C2H10CeCl3O3 (P-1): theory against experiment

Volume
- calculated, r2SCAN+rVV10: 11.63 Å³/atom
- measured: 12.31 Å³/atom (150 K, diffraction)
- measured: 12.06 Å³/atom (150 K, diffraction)